Computed values

ilmenite-type ZnSnO3 (R-3) by PBE → cell length a 5.361 angstrom, c lattice constant 14.26 angstrom, theoretical density 6.517 g/cc, average nearest-neighbor distance 2.055 angstrom, shortest nearest-neighbor distance 2.053 angstrom; vs experiment: a = 5.284, c = 14.091 Å (ilmenite, powder X-ray diffraction)
CoAl2 (No. 164) by MACE-MPA-0 (machine-learned potential) → formation energy per atom -0.22 eV/atom
NbPt2 (010) surface (No. 71), 4.0 Å film by PBE → γ_surf 2.45 J/m2
Hf6ZrC7 (No. 166), Sc substitutional on Hf (Sc_Hf) (site 2 of 3), 16.7% Sc by PBE → DOS near E_F (about ±0.4 eV) 0.226 states/eV per atom
rock-salt RbH by PBE → volume 28.0 Å3/atom; vs experiment: volume = 27.35 Å³/atom (298 K, diffraction)
chalcopyrite CuInSe2 (110) surface, 4.1 Å film by MS2 → ionization potential 5.35 eV; vs experiment: CuInSe2 (I-42d): ionisation energy = 5.65 eV (single crystal, (011) face, photoelectron spectroscopy)
Cd3ZnS2Se2 (P3m1) by HSE06@PBE → calculated maximum gap around the Fermi energy 1.525 eV, calculated electronic gap between occupied and empty levels 1.525 eV
monoclinic NaOH (010) surface, 6.7 Å film by r2SCAN+D4 → electron affinity 1.11 eV
CaC2-type BaO2 by PET-MAD-S 1.6+D3(BJ) (machine-learned potential) → volume 16.3 Å3/atom; vs experiment: volume = 16.33 Å³/atom (diffraction)
9R-ZnS (11-20) surface, 3.8 Å film by PBE → γ_surf 0.30 J/m2
CdSnO3 (No. 12) by PBE (remark: doubtful) → static dielectric constant κ 14.3
TiSn3S4Te3Se (No. 8) by r2SCAN → Te–neighbour distance averaged over the 4 closest atoms 3.019 angstrom, Se–neighbour distance averaged over the 4 closest atoms 2.895 angstrom
RhCo3Si4 (R3), Ga substituting for Si (next to 6 Co, 1 Rh and 6 Si), 1 in 16 by PBEsol → calculated electronic gap between occupied and empty levels 0.000 eV
Sb4SeTe5 (No. 12), 2D sheet, 2 layers by LDA → ionization potential 4.87 eV
WSiGe (010) surface (No. 59), 12.1 Å film by r2SCAN (remark: doubtful: it includes the strain energy of another functional's geometry) → γ_surf 2.08 J/m2
willemite-II Si3N4 (No. 220), neutral N vacancy (V_N), 28-atom cell by PBE+D4 → total magnetic moment per cell 0.999 Bohr magnetons, maximum atom-resolved spin moment 0.093 Bohr magnetons